| compound | method | volume per atom [Å3/atom] | expt. |
|---|---|---|---|
| B1 LiF | GGA-PBE | 8.4 | volume 8.17 Å³/atom (diffraction) |
| sursassite Mn$_2$Al$_3$Si$_3$O$_{11}$(OH)$_3$ | PBEsol, at 300 K with vibrations, on the crystal relaxed again in that | 9.1 | volume 9.33 Å³/atom (diffraction) |
| Laves phase RbBi$_2$ | r²SCAN | 36.9 | - |
| Ni3Ti-type HfPd$_3$ | rVV10 | 16.5 | volume 15.57 Å³/atom (diffraction) |